Calculated properties

When Ca2Pd2Cd in Immm (axes a < b < c) is calculated with r²SCAN, the lattice constant a is 4.464 Å, the lattice constant b is 5.892 Å and the lattice constant c is 8.606 Å. In experiments on Ca2Pd2Cd (Immm), a = 4.446, b = 5.902, c = 8.631 Å (Guinier powder X-ray diffraction, on the paper's own axes).
We ran r²SCAN on ScAg₂ in I4/mmm and found that its lattice constant a is 3.533 Å and its lattice constant c is 8.917 Å. When ScAg2 (I4/mmm) is measured, a = 3.519, c = 8.992 Å (MoSi2 type).
We ran LDA on layered hexagonal (held flat) GaN with Sc on 41.7% of the cation sites, with the dopants filling whole columns along c (stress-free, Ga28Sc20N48 cell) and found that its lattice constant a is 3.456 Å and its lattice constant c is 4.466 Å.
We ran LDA on nonpolar layered hexagonal AlN in which the layers are held flat and boron substitutes for 8.33% of the cations by filling neighboring basal layers in sequence (supercell of Al₄₄B₄N₄₈, σij = 0 for all components) (remark: not checked against measurements) and found that its lattice constant a is 3.222 Å and its lattice constant c is 4.170 Å.
We ran r²SCAN on SrNiSn3 in I4mm and found that its lattice constant a is 4.747 Å and its lattice constant c is 10.900 Å. As measured, SrNiSn3 (I4mm) has a = 4.74, c = 10.88 Å (single crystal, single-crystal X-ray diffraction).
We ran r2SCAN+rVV10 on GaN (wurtzite), Sc content 8.33% of cation sites ((0001) film, -2% epitaxial strain, one Ga₄₄Sc₄N₄₈ SQS supercell) (remark: not checked against measurements) and found that its lattice constant a is 3.141 Å and its lattice constant c is 5.251 Å.
When GaN, layered hexagonal, buckling suppressed by constraint, Sc dopant on 8.33% of cation sites (fully relaxed Ga₄₄Sc₄N₄₈ supercell, one special quasi-random structure) is calculated with LDA, the lattice constant a is 3.316 Å and the lattice constant c is 4.616 Å.
We ran GGA-PBEsol on AlN, layered hexagonal, buckling suppressed by constraint, Sc dopant on 16.7% of cation sites (in-plane cell vectors of the wurtzite phase's (0001) plane scaled by 0% biaxial strain, one special quasi-random Al₄₀Sc₈N₄₈ cell) (remark: not checked against measurements) and found that its lattice constant a is 3.187 Å and its lattice constant c is 4.434 Å.
When LaPd3S4 in Pm-3n is calculated with r²SCAN, the lattice constant a is 6.767 Å. In the lab, LaPd3S4 (Pm-3n) shows a = 6.74 Å (NaPt3O4 type, powder diffraction).
When La/Al co-doped SrTiO₃ perovskite (1 La replacing Sr and 1 Al replacing Ti per 4 f.u.) (lowest-energy arrangement identified, (001) epitaxial film, biaxial misfit strain +2%, P1, apc ≤ bpc) is calculated with GGA-PBEsol (remark: not checked against measurements; for one orientation of the dopants), the lattice constant a is 3.937 Å, the lattice constant b is 3.937 Å, the lattice constant c is 3.810 Å, the volume per formula unit is 59.06 Å³, the mean bond angle at the anions that join octahedra is 168.1 degrees and the largest deviation of a cell angle from 90° is 0.1 degrees.
We ran r²SCAN on polar Pca2₁ HfO₂ containing Ba on 3.12% of cation sites together with compensating O-site vacancies on 1.56% of O sites (fully relaxed Hf₃₁BaO₆₃ supercell, one special quasi-random structure) (remark: not checked against measurements) and found that its lattice constant a is 5.269 Å, its lattice constant b is 5.033 Å and its lattice constant c is 5.088 Å.
We ran r²SCAN on polar orthorhombic (Pca21) HfO2 with N on 1.56% of the anion sites and F on 1.56% of the anion sites (stress-free, Hf32O62NF cell) (remark: not checked against measurements) and found that its lattice constant a is 5.248 Å, its lattice constant b is 5.034 Å and its lattice constant c is 5.067 Å.
We ran r²SCAN on sphalerite-structure AlN:Cr (25 at.% of cations) (fully relaxed Al₃₆Cr₁₂N₄₈ supercell, one special quasi-random structure) (remark: not checked against measurements; an electronic state is unsure) and found that its lattice constant a is 4.402 Å.
We ran r2SCAN+rVV10 on wurtzite Al₀.₆₇Sc₀.₃₃N doped with Hf (12.5% of cation sites), charge-compensated by cation vacancies (4.17% of cation sites) (fully relaxed Al₂₄Sc₁₆Hf₆N₄₈ supercell, one special quasi-random structure) (remark: not checked against measurements) and found that its lattice constant a is 3.386 Å and its lattice constant c is 4.786 Å.
When polar Pca2₁ Hf₀.₅Zr₀.₅O₂ containing Ga on 6.25% of cation sites together with compensating O-site vacancies on 1.56% of O sites ((111) film, 0% epitaxial strain, one Hf₁₅Zr₁₅Ga₂O₆₃ SQS supercell) is calculated with r2SCAN+rVV10 (remark: not checked against measurements), the lattice constant a is 5.244 Å, the lattice constant b is 5.028 Å and the lattice constant c is 5.054 Å.
When Ca+Zr co-substituted GaN in the zinc blende structure (cation site fractions: Ca 16.7%, Zr 16.7%) (fully relaxed Ga₃₂Ca₈Zr₈N₄₈ supercell, one special quasi-random structure) is calculated with r2SCAN+rVV10 (remark: not checked against measurements), the lattice constant a is 4.692 Å.